Simulation summary

When DyFeO3 (Pnma) is measured, the band gap is 2.1 eV (nanostructure). With HSE06+D3, we obtain for DyFeO<sub>3</sub> [No. 62] (remark: 4f levels left out) a calculated smallest direct band-gap energy E<sub>g</sub>,dir of 3.62 eV.

In the lab, OsSb2 (Pnnm) shows an optical gap of 0.21 eV (at 298 K, by diffuse reflectance). Calculations on marcasite-type OsSb<sub>2</sub> (r2SCAN-optimized structure) with HSE06 with spin-orbit coupling yield a calculated E<sub>g</sub> of 0.92 eV.